Simulation summary

Formula, Symmetry, System, Functional, Remark, Result, observed
Hf2 In1 Zn1 (110) surface, P4/mmm, thickness t = 6.4 Å, DFT-LDA, -, density of states within about 0.2 eV of the Fermi energy 1.077 states/eV per atom, -
Co1 Fe5 Ni4, -, "(110) thin film, thickness ≈ 8 Å, indexed as {310} in the underlying tetragonal cell, Pt substituted for the outermost Fe", DFT (PBEsol), -, magnetization M 1.57 Bohr magnetons per atom, -
La2PtPd, R-3m, -, PET-MAD-S 1.6 (machine-learned potential), without LO-TO splitting, top zone-centre optical mode 142 cm⁻¹, -
Al1 Cu7 Y2, P-4m2, "neutral copper vacancy (site 2 of 5), 40 atoms per supercell, pure elements as reference", MACE-MPA-0 (machine-learned potential), -, defect formation enthalpy ΔHf 0.89 eV, -
Al1 Ba2, P-62m, "tin atom occupying an aluminum lattice site (3-fold site), 16.7% Sn doping", DFT (PBEsol), -, density of states within about 0.4 eV of the Fermi energy 1.110 states/eV per atom, -
Co2 Fe1 Ni2 (110) surface, I4mm, thickness t = 7.0 Å, HSE06 hybrid DFT, -, theoretical bandgap energy 0.00 eV, -
Rh3NiGa2, P-3m1, "(11-20) surface, 8.4 Å film", HSE06 hybrid DFT, -, density of states within about 0.2 eV of the Fermi energy 0.176 states/eV per atom; spin polarization ratio near the Fermi energy -3.16 %; maximum spin magnetic moment on a single atom 1.362 μB, -
CdSnO3 (cadmium metastannate), Pnma, "tantalum atom occupying a tin lattice site, 25% Ta doping", rev-vdW-DF2, -, theoretical widest gap in the density of states around EF 1.352 eV; theoretical energy gap between occupied and unoccupied states 0.000 eV, undoped CdSnO3 (Pnma): band gap 3.0 eV (powder)
Ge3 Sn1 Te4, Pm, "neutral antisite tellurium on the germanium sublattice (site 2 of 3), 32-atom supercell", HSE06 hybrid DFT, -, theoretical energy gap between occupied and unoccupied states 0.000 eV, -
Mo1 V4, -, "(0001) thin film, ~9 Å slab cut parallel to {111} of the cubic parent structure, with Ta occupying the outermost V sites", HSE06 hybrid DFT, -, electron work function 3.24 eV, -
Ge10SiC, Cm, "neutral Ge interstitial, 36-atom cell, from the pure elements", PET-MAD-S 1.6 (machine-learned potential), -, defect formation enthalpy ΔHf 1.50 eV, -
As1 K4 Li2 Sb1, Amm2, -, DFT (PBEsol), -, mean atomic volume 32.2 Å³ per atom, -